DFT results

Calculations on orthorhombic Mn$_{3}$PtNi$_{2}$ (Pmma, no. 51) with HSEsol yield a calculated band gap of 0.00 eV.
With MS0, we obtain for tetragonal PbZn$_{4}$S$_{5}$ (I$\bar{4}$m2, no. 119) a calculated band gap of 1.48 eV.
Calculations on wolframite-type InTaO$_{4}$ (+1% isotropic strain within the (010) plane) with DD-RSH-CAM yield a calculated band gap of 6.17 eV.
Calculations on HfTi3O8 (Immm) (-0.8% uniaxial strain along [100]) with GFN1-xTB (tight binding) yield a calculated band gap of 1.49 eV.
With hybrid DFT (HSE06), we obtain for cubic Zr$_{3}$Si (Pm$\bar{3}$m, no. 221) a calculated band gap of 0.00 eV. Measurements on Zr3Si (Ti3P type, P42/n) find a band gap of 0 eV (a metal, no gap).
Calculations on trigonal Al$_{2}$TeO$_{6}$ (P$\bar{3}$1m, no. 162) (-3% isotropic strain within the (11$\bar{2}$0) plane) with DFT (r2SCAN) yield a calculated band gap of 2.91 eV.
Calculations on wurtzite HgSe with DFT (r2SCAN) yield a calculated band gap of 0.00 eV. As measured, HgSe (F-43m) has a band gap of 0.0 eV (zero-gap material).
Calculations on tetragonal CdSn$_{4}$Se$_{5}$ (I4/m, no. 87) (-0.75% isotropic strain within the (001) plane) with optB88-vdW yield a calculated band gap of 0.00 eV.
Calculations on tetragonal SiGe (P4$_{3}$22, no. 95) with DFT (r2SCAN) yield a calculated band gap of 0.61 eV. When Si0.5Ge0.5 (alloy, amorphous) is measured, the optical gap is 1.43 eV (film, hydrogenated a-Si,Ge:H, about 50 at.% Ge, magnetron sputtered, Tauc plot).
Calculations on delta-GaSe (P63mc) with rev-vdW-DF2 yield a calculated band gap of 0.68 eV. When GaSe (P63mc) is measured, the band gap is 2.3 eV (film, 3 layers, 77 K, scanning tunnelling spectroscopy).
With PBEsol+DMFT, we obtain for tetragonal Nb$_{2}$WMo (P4/mmm, no. 123) a calculated band gap of 0.00 eV.
Calculations on orthorhombic Ti$_{12}$CO$_{3}$N$_{2}$ (Cmm2, no. 35) with hybrid DFT (HSE06) yield a calculated band gap of 0.00 eV.
With r²SCAN-L, we obtain for Ge6O (P-31m) a calculated band gap of 0.00 eV.
Calculations on trigonal Mn$_{3}$Si$_{2}$Te$_{6}$ (P$\bar{3}$1c, no. 163) (under 6 GPa) with PBEsol+DMFT (remark: not the ground state) yield a calculated band gap of 0.00 eV.
With PBE0-1/3, we obtain for triclinic Ir$_{8}$Te$_{5}$S$_{7}$ (P1, no. 1) (-2.4% isotropic strain within the (001) plane) a calculated band gap of 1.65 eV.
Calculations on tetragonal BaSrCa$_{4}$P$_{2}$As$_{2}$ (I4mm, no. 107) (constrained to the BaSrCa$_{4}$P$_{2}$Sb$_{2}$ lattice) with hybrid DFT (HSE06) yield a calculated band gap of 1.81 eV.
Calculations on monoclinic Y$_{3}$ScGa$_{2}$Se$_{6}$ (Cm, no. 8) (+1.6% isotropic strain within the (100) plane) with OFR2 yield a calculated band gap of 0.00 eV.
With hybrid DFT (HSE06), we obtain for tetragonal Ti$_{3}$Mo$_{4}$ (I4/mmm, no. 139) (+0.8% isotropic strain within the (001) plane) a calculated band gap of 0.00 eV.
Calculations on SnTa2Se4 (C2/m) with DFT (r2SCAN) yield a calculated band gap of 0.00 eV.
Calculations on hexagonal SnTe (P6$_{3}$/mmc, no. 194) (constrained to the PbTe lattice) with HSE12s yield a calculated band gap of 0.00 eV. In the lab, unstrained SnTe (Fm-3m) shows a band gap of 0.3 eV (0 K).
Calculations on trigonal Ca$_{2}$Al$_{2}$S$_{2}$Se$_{3}$ (P$\bar{3}$m1, no. 164) with DFT (r2SCAN) yield a calculated band gap of 1.79 eV.
Calculations on tetragonal UAsTe (P4/nmm, no. 129) (+3% isotropic strain within the (001) plane) with DFT (r2SCAN) yield a calculated band gap of 0.00 eV. In the lab, unstrained UAsTe (UGeTe type, I4/mmm) shows a band gap of 0 eV (metallic, no gap).
With LDA+U, we obtain for tetragonal Rb$_{3}$CrO$_{4}$ (I$\bar{4}$2m, no. 121) a calculated band gap of 1.60 eV.
Calculations on orthorhombic Co$_{5}$Ni$_{3}$Pt$_{2}$ (Amm2, no. 38) with r²SCAN+rVV10 yield a calculated band gap of 0.00 eV.